At the DFT (r2SCAN) level, orthorhombic V3Ru3Pt2 (Pmmm) shows a Ru-site μ_spin magnitude (incl. SOC) of 0.32 μ_B and a net spin moment μ_S from a spin-orbit calculation of 1.50 μB per formula unit.
According to r²SCAN+rVV10, triclinic C11H8ClN3O (P-1) has an electron effective mass in a direction tilted 3 degrees from the a axis of 1.9 m0, a m_e* at 7° from b of 20 m0 and an electron effective mass at 6° from the normal to the ab plane of 36 m0.
According to DFT (r2SCAN), BaPt6B4 (P-3m1) has a R(450 nm) of 37 %, a R(550 nm) of 47 %, a R(633 nm) of 49 % and a R(650 nm) of 47 %.
According to DFT (r2SCAN), hexagonal NiAl6Ge2 (P-62m) (remark: elastically unstable) has a C11 of 113 GPa, a C12 of 129 GPa, a C13 of 46.2 GPa, a C33 of 159 GPa and a C44 of 34.2 GPa.
According to DFT (r2SCAN), monoclinic LaRhAl11 (C2/m) has a ħω_p (intraband, unscreened) of 5.46 eV, a smallest eigenvalue of the unscreened plasma frequency tensor of 4.32 eV, a lowest plasmon energy of 15.22 eV, a negative of the ratio of the real to the imaginary part of the permittivity at 633 nm of 0.74, a percentage of solar radiation absorbed by an opaque slab of 25 % and a daylight transmittance of a 10 nm film of 14 %.
Measurements on SrIr2 (Fd-3m) find a Debye temperature of 214 K (cubic Laves phase C15 (MgCu2 type), ceramic, calorimetric, specific heat). At the DFT (r2SCAN) level, cubic SrIr2 (Fd-3m) (remark: metallic, and in good metals electrons carry most of the heat) shows a Pugh ratio (K/G) of 2.64, a compressional wave velocity of 4.19 km s⁻¹, a transverse elastic wave velocity v_t of 2.10 km s⁻¹, an average elastic wave velocity v_m of 2.36 km s⁻¹, a Debye temperature T_D of 263 K and a κ_ph,min of 0.66 W/m-K.
According to DFT (r2SCAN), tetragonal YTiIr2Ga (I-4m2) has a ħω_p (intraband, unscreened) of 3.75 eV, a smallest eigenvalue of the unscreened plasma frequency tensor of 3.30 eV, a lowest plasmon energy of 14.74 eV, a percentage of solar radiation absorbed by an opaque slab of 46 %, a daylight transmittance of a 10 nm film of 19 % and an energy width ΔE of the hyperbolic window of 0.00 eV.
According to DFT (r2SCAN), tetragonal MgCu5Ga2 (P4/mmm) has a σ_abs/V for a small spherical nanoparticle in water at λ = 400–700 nm of 20 μm²/μm³ and a σ_abs/V for a small spherical nanoparticle in water at λ = 700–1350 nm of 1.8 μm²/μm³.
At the r²SCAN+rVV10 level, trigonal Y3SeBr7 (P3m1) shows a calculated minimum direct band gap of 3.38 eV.
At the r²SCAN+rVV10 shifted to the HSE06 gap level, triclinic C12H9ClMnN8 (P-1) shows a long-wavelength refractive index of 1.92, an optical dielectric constant of 3.70, a refractive index n (λ = 589 nm) of 2.03, a static electronic birefringence of 0.456, a birefringence Δn at 589 nm of 0.594 and a lowest photon energy with direct absorption coefficient α_dir ≥ 1 μm⁻¹ of 2.07 eV.
According to r²SCAN+rVV10, monoclinic GaZrBr5 (C2/c) has a formation energy of -1.21 eV/atom.
According to DFT (r2SCAN), Sr2ZnO3 (C2/c) has an electron DOS effective mass of 0.38 m0, a N_c at 300 K of 5.9e+18 per cm³, a CB1–CB2 separation of 0.98 eV, an effective hole mass of 3.0 m0, a m_dh* of 3.9 m0 and a N_V (300 K) of 2e+20 per cm³.
At the DFT (r2SCAN) level, ZrSi2 (Cmmm) shows a principal EFG component V_zz at the Zr site of 3.05 ×10²¹ V/m², a (V_xx − V_yy)/V_zz at the Zr site of 0.62, a Zr NQCC (absolute value) of 13.0 MHz and a highest Zr NQR frequency of 3.66 MHz.
At the r²SCAN+U level, triclinic BaLaMnNbO6 (P1) shows a hole effective mass m_h* at 6° to the [110] axis of 3.0 m0, a hole effective mass m_h* at 7° to the [1−10] axis of 5.5 m0 and a m* of holes at 3° from the normal to (001) of 38 m0.
At the DFT (r2SCAN) level, Sc5Zr2 (C2/c) shows a principal EFG component V_zz at the Zr site of 4.91 ×10²¹ V/m², a (V_xx − V_yy)/V_zz at the Zr site of 0.33, a Zr NQCC (absolute value) of 20.9 MHz and a highest Zr NQR frequency of 6.13 MHz.
According to hybrid DFT (HSE06), orthorhombic Tl2MgCl3F (Immm) has a calculated band-gap energy of 3.16 eV.